At the HSE level, PbCdSn2Se4 [Pmmm] (remark: doubtful: it includes the strain energy of another functional's geometry) shows a ΔEf of -0.49 eV per atom.
According to HSE, the (100) surface of BaPd2InAl [P4/nmm] (9.1 Å film) (remark: doubtful: it includes the strain energy of another functional's geometry) has a surface energy of 0.76 J m⁻².
At the HSEsol level, La5Y3Bi4As2Te2 [Cm] (remark: doubtful: it includes the strain energy of another functional's geometry) shows a mixing enthalpy with respect to P2/m La4Bi2AsTe and P2/m Y4Bi2AsTe of 22.71 meV atom⁻¹.
According to HSE, Mo on the Ta site (Mo_{Ta}) in C15 TaCr2 (1 in 8) has a D(E) averaged from about 0.4 eV below to about 0.4 eV above EF of 0.680 states/eV per atom.
According to GGA-PBEsol, N on the B site (N_{B}) in Cr2NiB2 [P4/mbm] (1 in 16) has a D(E) averaged from about 0.4 eV below to about 0.4 eV above EF of 0.751 states/eV per atom.
According to r²SCAN, a neutral vacancy on the Cs sublattice (V_{Cs}) in CsSbCl6 [R-3] (32-atom cell, from the pure elements) has a ΔEf of 6.29 eV.
At the r²SCAN level, BaPt2P [Fddd] shows a computed Eg of 0.00 eV.
At the HSEsol level, the (100) PtNi3 surface [I4/mmm] (9.0 Å film) (remark: doubtful: the cells may be in different spin or electronic states, so their differences needn't come from the stated change) shows a work function Φ of 4.57 eV.
At the r²SCAN level, the neutral H self-interstitial (H_{i}) in FrNaH2 [P4/nmm] (32-atom cell) (remark: doubtful: the cell's symmetry or starting geometry may have kept it from a lower structure) shows a largest displacement of a host atom of 0.097 Å.
According to r²SCAN, the (101) Rh5Zn surface [P4/mmm] (7.8 Å film) has a work function Φ of 4.54 eV.
Experiment gives W (Im-3m) a mean surface energy of 2.9 J/m² (crystal-vapour). According to GGA-PBEsol, the (311) surface of W [Pm-3n] (5.9 Å film) has a surface energy of 3.89 J m⁻².
According to GGA-PBEsol, the (11-20) RbNaHg2Br6 surface [R-3] (14.2 Å film) (remark: doubtful: the cells may differ in a second way, such as a distortion that only some of them made, so their differences needn't come from the stated change) has an E_vac − E_VBM of 6.80 eV.
According to GGA-PBEsol, RbGeVCl6 [P312] has a highest spin magnetic moment among all atomic sites of 1.865 μB.
According to GGA-PBEsol, Mn4Fe2Pd2Co3Ni [I4mm] has a net magnetization of 2.12 μB/atom.
According to HSE, the (101) Y3Ag2In surface [P4/mmm] (10.3 Å film) has a D(E) averaged from about 0.2 eV below to about 0.2 eV above EF of 0.792 states/eV per atom.
At the r²SCAN level, Cu on the Pd site (Cu_{Pd}) (site 2 of 3) in Lu3Pd4 [R-3] (1 in 16) shows a substitution energy of 1.39 eV.
Measurements on SrP2 (P21/c) find a = 6.12, b = 11.818, c = 7.441 Å (on the paper's own axes). At the r²SCAN level, SrP2 [P2_1/c] shows a lattice parameter along the a axis of 6.152 Å, a length of lattice vector b of 11.95 Å and a unit-cell edge length c of 7.499 Å.
At the BLYP level, Sb substituting for Zn (site 2 of 3) in Hg3Zn3S2Se4 [P3m1] (1 in 12) shows a computed HOMO-LUMO energy gap ΔEHL of 0.000 eV.
At the r²SCAN+D3(BJ) level, TlCl3 [C2/m] shows an atomic volume of 27.9 Å³ per atom.
According to GGA-PBEsol, Ca2Ir2Al3 [C2/m] (remark: without LO-TO splitting) has a highest Γ-point phonon frequency of 373 cm^-1.
At the GGA-PBEsol level, the (10-10) CsC8 surface [P6/mmm] (8.6 Å film) shows a surface energy of 2.69 J m⁻².
According to r²SCAN, the (010) MoNiB2 surface [P2_1/m] (7.6 Å film) has an average nearest-neighbor distance ⟨dNN⟩ of 1.950 Å, a vertical distance between the film's topmost and bottommost nuclei of 6.226 Å and a shortest interatomic distance of 1.693 Å.
According to r²SCAN, a neutral Ta vacancy in TaIrRhZn [I-4m2] (32-atom cell) has a D(E) averaged from about 0.4 eV below to about 0.4 eV above EF of 0.374 states/eV per atom.
According to HSE, Cu3BiSe4 [Pmn21] has a D(E) averaged from about 0.4 eV below to about 0.4 eV above EF of 0.463 states/eV per atom.
At the SevenNet-0 (machine-learned potential) level, CdSnAsP [I2_12_12_1] shows a K0 of 51 GPa.
At the r²SCAN+SOC level, the (110) CaMgYZn surface [F-43m] (5.2 Å film) shows a surface energy of 0.69 J m⁻².
According to r²SCAN, a neutral H interstitial (H_{i}) in Mg2OS [Pmmn] (32-atom cell, from the pure elements) has a ΔEf of 3.96 eV.
At the HSE level, Zn substituting for Si in CaCo2SiGe [I4mm] (1 in 5) (remark: doubtful: it includes the strain energy of another functional's geometry) shows a substitution energy of 2.03 eV.
According to HSE, the (100) surface of YIr3 [C2/m] (8.6 Å film) has a work function Φ of 4.35 eV.
At the HLE17 level, Ba2Sr2SeTe3 [Cmmm] (remark: doubtful) shows an electron effective mass m* of 0.47 m_0.
At the r²SCAN level, a nanosheet of Mo3S5Te (remark: doubtful) shows an E_vac − E_VBM of 5.40 eV.
According to HSE, the (110) cubic Rb3Bi surface (6.3 Å film) has an average nearest-neighbor distance ⟨dNN⟩ of 3.786 Å, a vertical distance between the film's topmost and bottommost nuclei of 3.816 Å and a shortest interatomic distance of 3.782 Å.